First-principles data

PBE run on ScGaN2 in C2, on the lattice of ScInN2 finished: average nearest-neighbor distance ⟨d_NN⟩ = 2.140 angstrom, mean Ga-site bond distance (CN = 6) = 2.312 angstrom
rev-vdW-DF2 run on PbHf4C3Ge2 in R3m, rhombohedral, pressure: 6 GPa finished: density of electronic states g(E) within roughly 0.2 eV on either side of the Fermi level = 0.430 states/eV per atom
PBEsol run on SiSn in P6_3mc, hexagonal, pressure: 6 GPa finished: cell volume per atom = 24.9 Å³ per atom
PBE+D3(BJ) run on SnGeSiN4 in Pm, monoclinic, +1% uniaxial strain parallel to [100] (remark: doubtful) finished: hole conductivity effective mass (directional harmonic mean) = 2.782 m₀
PBEsol run on NbWMo in P3m1, trigonal finished: cell volume per atom = 16.1 Å³ per atom
PBEsol run on In2GaAl3N6 in Cm, monoclinic, (001)-plane biaxial strain: -1.5% finished: unit-cell parameter a = 11.84 angstrom, b lattice parameter = 3.198 angstrom, c-axis length = 7.801 angstrom, volumetric mass density = 5.395 g cm⁻³, average nearest-neighbor distance ⟨d_NN⟩ = 1.929 angstrom, shortest bond length from N to its first coordination sphere = 1.880 angstrom
LDA run on CrMnTe2 in Imm2, orthorhombic (remark: doubtful: it includes the strain energy of another functional's geometry) finished: formation energy = 0.28 eV per atom
PET-MAD-S 1.6 (machine-learned potential) run on L10 TiGa in P4/mmm finished: cell volume per atom = 15.5 Å³ per atom
GFN1-xTB (tight binding) run on In4NPAs2 in P-42m, tetragonal finished: cell volume per atom = 24.4 Å³ per atom
PBE run on HfTiGe2Si2 in C2 finished: formation energy = -0.44 eV per atom
PBE run on SiGe in Cm, monoclinic (remark: without LO-TO splitting) finished: highest Γ-point phonon frequency = 465 cm⁻¹ [measured: Si0.5Ge0.5 (diamond-type random alloy, Fd-3m): highest zone-centre phonon = 490 cm⁻¹ (film, 300 K, Raman scattering)]
PET-OMat-S (machine-learned potential) run on ReNi2Zn in Pmmm, orthorhombic finished: bulk modulus K = 197 GPa